| Compound | Space group | System | Functional | Result | experiment |
|---|---|---|---|---|---|
| Cs<sub>4</sub>MoO<sub>5</sub> | I4 | - | DFT (r2SCAN) | cell volume per atom 23.3 A^3/atom | - |
| Na2PbCdO4 | P2/c | temperature: 300 | Boltzmann equation in PET-MAD, on a structure that the potential relaxed and DFT didn't | coherence (tunnelling) conductivity normalised to total κ<sub>L</sub> at 300 K (BTE, MLIP force constants) 11 %; fractional four-phonon scattering rate Γ<sub>4</sub>/Γ<sub>tot</sub> of heat-carrying phonons at 300 K from the Boltzmann transport equation (BTE) using an ML interatomic potential 7 %; thermal-conductivity-weighted median phonon mean free path at 300 K from the BTE with a machine-learning interatomic potential 25.5 nm | - |
| BaLaGaO<sub>4</sub> | I4mm | - | DFT (r2SCAN) | cell volume per atom 14.2 A^3/atom | BaLaGaO4 (P212121): volume = 15.42 Å³/atom (diffraction) |
| TlTaS<sub>3</sub> | Pnma | - | vdW-DF3-opt2 | cell volume per atom 22.9 A^3/atom | volume = 22.97 Å³/atom (diffraction) |
| ScIrS | F-43m | - | DFT (r2SCAN) | formation energy -0.81 eV/atom | - |
| YPtSi | Pnma | - | r2SCAN+rVV10 | width of the photon-energy interval showing hyperbolic behaviour 0.00 eV; C* (CIE L*C*h) 4; color coordinate L* 72; color coordinate a* 1; CIELAB b* 4; minimum principal-axis plasma energy ħω_p,min 3.49 eV | - |
| SrCaTi2O6 | Ama2 | - | hybrid DFT (HSE06) | cell volume per atom 11.6 A^3/atom | - |
| Mn3As2 | Ibam | - | r2SCAN+rVV10 | m*<sub>DOS</sub>,e 3.32 m_e; m*<sub>e</sub> along the lightest axis 1.24 m_e; largest principal value of the conduction-band effective mass tensor 2.09 m_e; interband spacing to the next-higher band at the electron band edge 0.11 eV; valence-band DOS effective mass 2.81 m_e; effective hole mass m<sub>h</sub>* along the direction of smallest mass 1.23 m_e | - |